DFT results

crystal	symmetry	system	expt.	functional	remark	result
hexagonal TaNb5N6	P-62m	+0.8% biaxial strain in the (0001) plane	-	CHGNet 0.3.0 (machine-learned potential)	-	strain energy Es 0.637 meV atom⁻¹; average in-plane stress (tensile positive) 1.195 GPa
trigonal WMoSe2Te2	P3m1	-1% biaxial strain in the (0001) plane	-	optB88-vdW	-	volume per atom 24.1 A^3/atom
Mg2Ag3In3	P-6m2	-	-	GGA-PBE	-	mean density of states in a window of roughly ±0.2 eV centred on EF 0.298 states/eV per atom
trigonal Te	P3121	-	bulk modulus = 23 GPa (measurement temperature between 1 and 300 K)	PET-OMat-S (machine-learned potential)	doubtful: it relaxed to a cell whose proportions differ from the given one's by over 8%	bulk modulus B0 24 GPa
Sb	Pm-3m	-	volume = 31.55 Å³/atom (diffraction)	DFT-LDA	-	volume per atom 28.4 A^3/atom
rhombohedral In2ScAl2N5	R3m	-	-	PET-OMat-S (machine-learned potential)	-	volume per atom 13.6 A^3/atom
tetragonal Ni6InAs	P4/mmm	+2.4% biaxial strain in the (100) plane	-	WC	doubtful	mean density of states in a window of roughly ±0.2 eV centred on EF 0.595 states/eV per atom
PbSiAsSb	R3m	-	-	DFT-LDA	-	volume per atom 32.0 A^3/atom
trigonal Li2SnN2	P-3m1	-	-	AM05	-	calculated Eg 2.11 eV
ZrMoC2	P4/mmm	-	-	GGA-PBEsol	without LO-TO splitting	highest optical phonon frequency at Γ 686 cm^-1
tetragonal Cs2SnZnBr6	I4/m	-	-	LAK	doubtful: it includes the strain energy of another functional's geometry	ΔEf -1.54 eV/atom
wurtzite CdTe	P6_3mc	+1% biaxial strain in the (11-20) plane	-	GGA-PBEsol	-	strain component in the direction normal to (11-20) -0.980 %
tetragonal Pb2ZrTiO6	P4/mmm	at 4.5 GPa	-	LAK	-	hole effective mass (harmonic mean over directions) 0.474 m_0
Fe3Co2Ni3	P-4m2	-	-	r²SCAN	doubtful: it includes the strain energy of another functional's geometry	ΔEf -0.06 eV/atom
cubic Rb2Te	-	-	-	rev-vdW-DF2	-	shear modulus (VRH average) 5.77 GPa; polycrystalline Young's modulus (Hill) 15.03 GPa; elastic stiffness constant C11 20.85 GPa; elastic stiffness constant C12 8.55 GPa; elastic stiffness constant C44 5.53 GPa
trigonal LaYCo2O6	P-3m1	-	-	GGA-PBEsol	not the ground state; doubtful	mean density of states in a window of roughly ±0.2 eV centred on EF 0.964 states/eV per atom; largest local magnetic moment (spin contribution) 1.617 μB
trigonal NbTiS4	P-3m1	on the lattice of NbSnS4	-	PBE+D3(BJ)	-	mean density of states in a window of roughly ±0.2 eV centred on EF 0.481 states/eV per atom
orthorhombic ordered W0.5Mo0.5	Cmmm	-	-	PBE+rVV10L	doubtful: it includes the strain energy of another functional's geometry	energy relative to the P4/mmm phase 3.00 meV atom⁻¹
InS	-	2D form, +1.5% uniaxial strain in its plane, at right angles to a shortest lattice vector	-	HSE06@PBE	-	IP 6.81 eV
monoclinic InNbO2Te2	P2_1	-	-	HSE06@PBE	-	calculated minimum vertical band gap 1.146 eV
trigonal ordered Sn1.5Si3.5C	P3m1	-	-	GGA-PBEsol	-	volume per atom 20.9 A^3/atom
fluorite-type SiO2	Fm-3m	-	SiO2 (amorphous): band gap = 8.8 eV (photoconductivity threshold taken as the gap)	GGA-PBE	-	calculated Eg 2.03 eV
post-perovskite CaRuO3	-	-	-	GGA-PBEsol	-	ΔEf -1.93 eV/atom
hexagonal ordered Ge1.5Si1.5N4	P-6	+0.5% biaxial strain in the (0001) plane	-	GGA-PBE	-	volume per atom 11.7 A^3/atom